tellurantimony (Sb₂Te₃) / r2SCAN+rVV10 / theoretical minimum direct band gap 0.29 eV
δ-UO₃ / HSE06 / theoretical minimum direct band gap 3.59 eV [expt.: UO3 (P21): band gap = 2.17 eV (experimental value quoted from Idriss)]
triclinic gadolinium scandium oxide (GdSc₁₅O₂₄) in P1 / HSE06 / theoretical minimum direct band gap 4.91 eV
orthorhombic lithium copper iodide (LiCu₃I₄) in Pnma / HSE06+D3 / theoretical minimum direct band gap 3.20 eV / theoretical band gap with SOC 2.98 eV / density 5.44 g/cm^3 / decomposition energy ΔE_d (compound minus competing phases) 36 meV atom⁻¹
RbUO3 in Pm-3m / HSE06 / theoretical minimum direct band gap 3.76 eV
monoclinic silver magnesium tin telluride (Ag₂Mg₇SnTe₁₀) in P2 / HSE06 / theoretical minimum direct band gap 1.09 eV / theoretical band gap with SOC 0.96 eV
SrPdO3 in Pnma / HSE06 / theoretical minimum direct band gap 3.46 eV
CsCeZnS3 in Cmcm / HSE06 / theoretical minimum direct band gap 3.38 eV / theoretical band gap with SOC 3.33 eV